Computed values

L10 NiPd by PBE -> magnetic moment 0.51 μ_B/atom
Co₂Sn₂Th in P4/nmm by PBEsol -> magnetic moment 0.13 μ_B/atom
CoNiF4 in Cmmm, (010) surface, 13.3 Å film by r2SCAN+rVV10 -> magnetic moment 0.83 μ_B/atom
TaTi₃ in Fm-3m by LDA -> magnetic moment 0.00 μ_B/atom
Ga₆La₂Mn, (111) surface slab, about 10 Å thick (on the ordered crystal's own axes) by PBE -> magnetic moment 0.23 μ_B/atom
Al₅Mn₂(100) surface in P4/mbm, 13.2 Å film by LDA -> magnetic moment 0.68 μ_B/atom
pseudobrookite Fe₂O₅Ti(001) surface, 10.1 Å film by PBE (remark: not the ground state) -> magnetic moment 1.24 μ_B/atom
CoHfIrSi₂(110) surface in Cmme, 9.5 Å film by r2SCAN -> magnetic moment 0.12 μ_B/atom
Bi₂MnSe₂Te₂ in R3m, two-dimensional crystal, 2 layers by rev-vdW-DF2 -> magnetic moment 0.71 μ_B/atom
CCrN₂Nb₂(010) surface in Imm2, 8.6 Å film by PBEsol -> magnetic moment 0.25 μ_B/atom
L21 AlAu₂Mn(110) surface, 6.7 Å film by PBEsol -> magnetic moment 1.03 μ_B/atom
Cu2Sb-type AlGeMn(100) surface in P4/nmm, 3.8 Å film by LDA -> magnetic moment 1.05 μ_B/atom
S₄SnV in C2/m, two-dimensional crystal, 1 layer by HSE06 -> magnetic moment 0.17 μ_B/atom
O₆PbRuSr₂ in C2/m by r2SCAN -> magnetic moment 0.20 μ_B/atom
Fe₃Sn(0001) surface in P6₃/mmc, 4.3 Å film by PBEsol -> magnetic moment 1.81 μ_B/atom
CoRuSi₂ in P2₁ by r2SCAN -> magnetic moment 0.25 μ_B/atom
AsClCuSc in R3m, two-dimensional crystal, 2 layers by PBE+D3(BJ) -> magnetic moment 0.15 μ_B/atom
CoIr(11-20) surface in R-3m, 6.5 Å film by PBE -> magnetic moment 0.92 μ_B/atom
Al₂CoCu(110) surface in P4/mmm, 4.0 Å film by PBEsol (remark: doubtful) -> magnetic moment 0.17 μ_B/atom
Heusler FeRu₂Sn(110) surface, 8.7 Å film by r2SCAN -> magnetic moment 1.14 μ_B/atom
As₂CdFeNa₂(001) surface in P-4m2, 21.6 Å film by PBEsol -> magnetic moment 0.58 μ_B/atom
Fe₂NiRu in P4/mmm by PW91 -> magnetic moment 1.29 μ_B/atom
CoFe₂MnNi₂(001) surface in P2/m, 6.1 Å film by PBE -> magnetic moment 2.07 μ_B/atom
CdMnTe2 in P-3m1 by PBEsol -> magnetic moment 1.18 μ_B/atom
L10 FePd(110) surface, 3.8 Å film by BLYP -> magnetic moment 1.71 μ_B/atom
L12 Fe₃Pd(111) surface, 8.6 Å film by PBEsol -> magnetic moment 2.20 μ_B/atom
Ni₃Pd₂(100) surface in C2/m, 7.4 Å film by r2SCAN -> magnetic moment 0.67 μ_B/atom
FePt, (110) surface slab, about 11 Å thick ({100} on the underlying cubic axes), with Mn for the outermost Fe by PBEsol -> magnetic moment 1.78 μ_B/atom
Mn₃S₂Se(010) surface in Immm, 7.3 Å film by LDA -> magnetic moment 1.67 μ_B/atom
CoFeNiPt in P4mm by r2SCAN -> magnetic moment 1.46 μ_B/atom; vs measured: Fe0.25Co0.25Ni0.25Pt0.25 (alloy, Fm-3m): saturation moment per atom 1.456 μB (50 K, isothermal magnetization curve)
hcp Co in P63/mmc, (10-10) surface, 13.0 Å film by PBE -> magnetic moment 1.66 μ_B/atom
Cl₆MnSn in R3, two-dimensional crystal, 1 layer by rev-vdW-DF2 -> magnetic moment 0.62 μ_B/atom